Computed values

[the RPA on the bulk modulus (on r2SCAN's orbitals)] Mg3MoN4 in Pmn21: B0 (RPA) = 122 GPa
[HSE06] NaInO2 in R-3m: calculated minimum direct energy gap = 3.69 eV; vs experiment: band gap 3.9 eV (rhombohedral delafossite, powder, diffuse reflectance spectroscopy)
[G0W0 with the Bethe-Salpeter equation (from r2SCAN)] ZnK2Te2 in Ibam: G0W0-BSE energy of the first direct exciton = 3.12 eV, calculated excitonic binding energy entering the optical bandgap = 0.62 eV
[r²SCAN] Y2CaTe4 in P2/m: ρ = 4.95 g cm⁻³, energy above the convex hull of competing phases = 11 meV/atom, E_coh = 4.52 eV per atom
[r²SCAN] MnMoHf in Imma: maximum local moment m_max = 2.52 μB, volume magnetization μ0M = 0.00 T, Fermi-level spin polarization magnitude = 0.00 %, energy gain of the FM state over the most stable alternative spin configuration = -64 meV per magnetic atom
[r²SCAN] Nb5S4 in I4/m: rigidity modulus = 65 GPa, Young's modulus = 168 GPa
[r2SCAN, calibrated] RuWTa2 in Fm-3m, element: Ru: δIS(⁹⁹Ru) = 0.00 mm/s
[PET-OMAD, anharmonic (SCPH), static frequency at 300 K, on a structure that the potential relaxed and DFT didn't] Al4Ga2O9 in P-3c1, temperature: 300: static frequency of the lowest-lying zone-centre optic mode at 300 K by SCPH with a machine-learning interatomic potential = 112 cm^-1